Within EAM (force field), Fe₈Co₇Ni [P4/mmm, no. 123] ((001) in-plane biaxial strain of -1%) is found to have a V/N of 11.3 A^3/atom.
Within r2SCAN+rVV10, Ge4SSe3 [Cm] is found to have a V/N of 22.9 A^3/atom.
ZrTiO4 [I-4m2] (+1% biaxial strain in the (001) plane) was studied in GGA-PBE, where its V/N equals 13.2 A^3/atom.
Measurements on Zn3TeO6 (C2/c) find a volume of 11.32 Å³/atom (293 K, diffraction). Zn₃TeO₆ [R3, no. 146] was studied in GGA-PBEsol, where its V/N equals 10.8 A^3/atom.
Na₂ZnHfO₄ [C2/m, no. 12] was studied in GGA-PBEsol, where its V/N equals 11.5 A^3/atom.
Measurements on Mg (P63/mmc) find a volume of 23.79 Å³/atom (diffraction). body-centered cubic Mg was studied in EAM (force field), where its V/N equals 23.2 A^3/atom.
Within GGA-PBEsol, Al₂PAs [Pmn2₁, no. 31] is found to have a V/N of 21.6 A^3/atom.
MgZn₂O₃ [Cmc2₁, no. 36] (Cmc21-type order, 44% pairs of dissimilar atoms) was studied in GGA-PBEsol, where its V/N equals 11.9 A^3/atom.
Within LDA, Ge2ScGaTe5 [P3m1] is found to have a V/N of 26.5 A^3/atom.
Pb₈SSe₅Te₂ [Pm, no. 6] was studied in rev-vdW-DF2, where its V/N equals 30.5 A^3/atom.
CuIn [P6̄m2, no. 187] was studied in r²SCAN, where its V/N equals 17.6 A^3/atom.
chalcopyrite CdSnSb₂ ((001) in-plane biaxial strain of +0.75%) was studied in r²SCAN, where its V/N equals 35.2 A^3/atom.
Experiment gives AlPS4 (P222) a volume of 23.99 Å³/atom (diffraction). AlPS₄ [I222, no. 23] was studied in PBE+D3(BJ), where its V/N equals 23.6 A^3/atom.
Within GGA-PBE, GaAlO₃ [Pm3̄m, no. 221] is found to have a V/N of 9.9 A^3/atom.
Within GGA-PBEsol, MgAgCdSn [F4̄3m, no. 216] is found to have a V/N of 21.0 A^3/atom.
Measurements on unstrained Pt2Si (I4/mmm) find a volume of 15.49 Å³/atom (diffraction). Pt₂Si [I4/mmm, no. 139] ((110) in-plane biaxial strain of +1.2%) was studied in MACE-MPA-0 (machine-learned potential) (remark: doubtful), where its V/N equals 15.8 A^3/atom.
Cd₄S₃Se [Amm2, no. 38] (+3% [010] uniaxial strain) was studied in GGA-PBE, where its V/N equals 27.2 A^3/atom.
Within GGA-PBEsol, LiPF₆ [R3̄, no. 148] is found to have a V/N of 11.0 A^3/atom.
Measurements on Sr2FeO3F (P4/nmm) find a volume of 14.05 Å³/atom (293 K, diffraction). Ruddlesden–Popper Sr₂FeO₃F (ferromagnetic) was studied in GGA-PBEsol, where its V/N equals 13.6 A^3/atom.
Co₂PtNi [Pmmm, no. 47] was studied in PET-OMat-S (machine-learned potential), where its V/N equals 12.2 A^3/atom.
FeCoPdMn [Pmmm, no. 47] was studied in GGA-PBEsol, where its V/N equals 12.7 A^3/atom.
Within GGA-PBE, InGaN₂ [P3m1, no. 156] is found to have a V/N of 13.9 A^3/atom.
Within CHGNet 0.3.0 (machine-learned potential), ZrCrCN [R3m] (at 5 GPa) is found to have a V/N of 10.2 A^3/atom.
Ni6GaSi2 [P-62m] was studied in PET-OMat-S (machine-learned potential), where its V/N equals 11.3 A^3/atom.